[r²SCAN+U] nickel chromium oxide NiCrO3 (space group R32): average volume per atom = 9.5 Å³/atom
[r2SCAN] PrMnSiH (space group P4/nmm): average volume per atom = 16.6 Å³/atom
[r2SCAN] BaGaON (space group P2_1), NSP calculation: average volume per atom = 16.6 Å³/atom
[r2SCAN] Be5Mn2Cr2S9 (space group I-4m2): average volume per atom = 17.0 Å³/atom
[r2SCAN] Heusler Pd2MnAl (space group Fm-3m): average volume per atom = 14.5 Å³/atom
[r²SCAN+rVV10] Ba8Sb4H2O (space group I4/mmm): average volume per atom = 33.8 Å³/atom
[r²SCAN+U] Mn4PCl5 (space group I4_1/amd): average volume per atom = 21.4 Å³/atom
[PBE] CuAl2-type iron distannide: average volume per atom = 19.1 Å³/atom [experimental value: volume = 18.92 Å³/atom (295 K, diffraction)]
[r2SCAN] K6BeMoO3F8 (space group P3m1): average volume per atom = 16.8 Å³/atom
[r2SCAN] L21 Ni2MnSn: average volume per atom = 13.6 Å³/atom [experimental value: volume = 13.85 Å³/atom (diffraction)]
[r2SCAN] strontium manganese iron arsenide Sr2Mn3FeAs4 (space group Cm): average volume per atom = 22.7 Å³/atom
[r2SCAN] zinc-blende lithium chloride: average volume per atom = 20.4 Å³/atom [experimental value: LiCl (Fm-3m): volume = 17.00 Å³/atom (diffraction)]
[r2SCAN] manganese aluminum (space group Pnma): average volume per atom = 14.0 Å³/atom
[r²SCAN+U] potassium cobalt oxide KCoO2 (space group I-42d): average volume per atom = 14.8 Å³/atom [experimental value: KCoO2 (P4/nmm): volume = 14.36 Å³/atom (diffraction)]
[r²SCAN+U] manganese molybdenum chloride MnMo2Cl6 (space group P4_2/mmc): average volume per atom = 25.1 Å³/atom
[r2SCAN] manganese ruthenium thallium telluride Mn4Ru2TlTe2 (space group I4/mmm): average volume per atom = 20.4 Å³/atom
[HSE06] CrMoO3 (space group R-3): average volume per atom = 10.4 Å³/atom
[r2SCAN] cubic lanthanum aluminium oxide: average volume per atom = 10.9 Å³/atom [experimental value: volume = 11.08 Å³/atom (diffraction)]
[r2SCAN] MnFe6PtN2 (space group I4/mmm): average volume per atom = 11.3 Å³/atom
[r2SCAN] Ag6Mo2O7ClF3 (space group P3m1): average volume per atom = 14.9 Å³/atom [experimental value: volume = 14.97 Å³/atom (diffraction)]
[r2SCAN] manganese iron zinc carbide Mn5FeZn2C2 (space group P4/mmm): average volume per atom = 12.3 Å³/atom
[r2SCAN] Ca2Mg3FeAs4 (space group P3m1): average volume per atom = 22.5 Å³/atom
[r2SCAN] ScNi2 (space group Fd-3m): average volume per atom = 13.4 Å³/atom [experimental value: volume = 13.72 Å³/atom (diffraction)]
[r2SCAN] RbSrAs (space group P4/nmm): average volume per atom = 39.7 Å³/atom